First-principles data

orthorhombic Ca2MgO3 [No. 71], (001) surface, 4.9 Å thin film by HSEsol -> theoretical band gap Eg 2.5 eV
monoclinic Mg2HfZr3N6 [No. 12], (010) surface, 14.3 Å thin film by vdW-DF3-opt2 -> DOS near EF (about ±0.2 eV) 0.332 states/eV per atom
eulytine (Bi4Si3O12) by mTASK -> theoretical largest spacing between adjacent energy levels near the Fermi level 5.862 eV, theoretical energy gap between occupied and unoccupied states 5.862 eV; vs expt.: optical gap 4.35 eV (single crystal, transmission cut-off wavelength)
monoclinic Ru5Rh7 [No. 10], neutral Ru vacancy (V_Ru) (next to 6 Rh and 6 Ru), supercell of 24 atoms, under ruthenium-rich conditions by SevenNet-0 (machine-learned potential) -> formation energy 1.4 eV
rhombohedral Fe3Ga2 [No. 166] by DFT (PBEsol) -> lattice constant a 4.040 Å, c-axis lattice parameter 12.77 Å, volumetric mass density 8.472 g/cm³, average nearest-neighbor distance 2.444 Å, shortest interatomic distance 2.414 Å
tetragonal YCo2P2 [No. 129] by SevenNet-0 (machine-learned potential) -> elastic tensor component C44 26.01 GPa, Voigt-Reuss-Hill Poisson ratio ν_VRH 0.382, speed of sound (longitudinal, polycrystalline) 5.822 km/s, polycrystalline transverse sound velocity 2.540 km/s, Debye temperature from elastic constants 354.7 K
rhombohedral BaCu2Al [No. 166], (10-10) surface, 12.3 Å thin film by HSE12 (remark: doubtful) -> DOS near EF (about ±0.2 eV) 0.367 states/eV per atom
ScHCl [R-3m], sheet, 1 layer by rVV10 -> cleaving energy 0.3 J/m2
rhombohedral Ti4Bi3Sb [No. 146] by HSE12s -> theoretical band gap Eg 0.0 eV
monoclinic SrCa5S6 [No. 12], (010) surface, 6.0 Å thin film by HISS -> ionisation energy 4.9 eV
orthorhombic SrAgAl2Si [No. 44], (010) surface, 6.6 Å thin film by r2SCAN+SOC -> DOS near EF (about ±0.2 eV) 0.406 states/eV per atom
rhombohedral NaScAg2Cl6 [No. 146], Au incorporated on the Ag sublattice (Au_Ag) (site 2 of 2), site fraction 1/8 by DFT (PBEsol) -> substitutional energy 1.1 eV
trigonal Nb3TeCl7 [No. 164], two-dimensional (2D) nanosheet, thickness of 2 layers by vdW-DF2 -> ionisation energy 5.6 eV
Mg3SnSe4 [I-42m] by PET-MAD-S 1.6 (machine-learned potential) -> formation energy -1.1 eV atom⁻¹
tetragonal Ga2Se2Te [No. 109] by optB86b-vdW -> theoretical largest spacing between adjacent energy levels near the Fermi level 1.692 eV, theoretical energy gap between occupied and unoccupied states 1.692 eV
rhombohedral Hf3Zr4N7 [No. 146], neutral Zr vacancy (V_Zr) (site 2 of 2), supercell size: 28 atoms by DFT (r2SCAN) -> DOS near EF (about ±0.4 eV) 0.236 states/eV per atom
Ta3MoW4B4 [Amm2] by HSE12s+SOC -> DOS near EF (about ±0.4 eV) 0.280 states/eV per atom
rhombohedral IrCo3Ni [No. 160] by DFT (r2SCAN) -> polycrystalline transverse sound velocity 3.159 km/s, Debye temperature from elastic constants 461.0 K
BaAlSnH, (11-20)-oriented film, thickness ≈ 11 Å, indices referred to the ordered cell, I substituted for the outermost H by DFT (PBEsol) -> CBM depth below vacuum 3.9 eV
cubic CoPt7 [No. 225], Mn incorporated on the Co sublattice (Mn_Co), site fraction 1/4 by DFT (PBEsol) -> substitutional energy -0.9 eV
tetragonal HfRu2Si2 [No. 139] by r2SCAN+SOC -> volume 15 Å³ per atom
triclinic SnPtTa4Te12 [No. 2] by TM (remark: doubtful: it includes the strain energy of another functional's geometry) -> formation energy -0.3 eV atom⁻¹
rhombohedral LaFe2Si [No. 160] by PBEsol+DMFT -> max. long-lived d moment (PM state) 0.921 μ_B, largest equal-time local magnetic moment of any d shell 1.965 μ_B, QP mass enhancement 2.140
tetragonal AgCl [No. 136], (110) surface, 7.5 Å thin film by HISS (remark: doubtful: it includes the strain energy of another functional's geometry) -> surface energy 0.1 J/m2
rhombohedral InGa6As7 [No. 146], C incorporated on the As sublattice (C_As) (site 2 of 3), site fraction 1/14 by MACE-MPA-0 (machine-learned potential) -> substitutional energy 2.4 eV
BaAu2AlSn [P4/nmm], neutral Al vacancy, 30-atom cell, from the pure elements by DFT (r2SCAN) -> formation energy 1.2 eV
In5P3S3 [Pmm2] by hybrid DFT (HSE06) -> formation energy -0.5 eV atom⁻¹
hexagonal Zr2Mo3Ir [No. 194] by PET-OMAD-S (machine-learned potential) -> elastic tensor component C44 52.14 GPa, largest normal-mode wavenumber at the simulation cell's Brillouin-zone center 301.4 cm^-1, Voigt-Reuss-Hill Poisson ratio ν_VRH 0.356, speed of sound (longitudinal, polycrystalline) 5.119 km/s, polycrystalline transverse sound velocity 2.419 km/s, Debye temperature from elastic constants 313.2 K
zircon ScVO4, Te incorporated on the Sc sublattice (Te_Sc), site fraction 1/8 by DFT (PBEsol) -> net μ_spin per cell 1 μ_B, highest spin magnetic moment among all atomic sites 0.595 μ_B
CaLaAsSe [R3m], (11-20) surface, 10.7 Å film by hybrid DFT (HSE06) -> surface energy 1.0 J/m2
In2Ge2O7 [Fd-3m], As substituting for O (4-fold site), 1 in 28 by r2SCAN+rVV10 -> net μ_spin per cell 1 μ_B, highest spin magnetic moment among all atomic sites 0.273 μ_B
SrMg6Al2 [P4/mmm], Y substituting for Sr, 1 in 4 by DFT (r2SCAN) -> substitutional energy 0.0 eV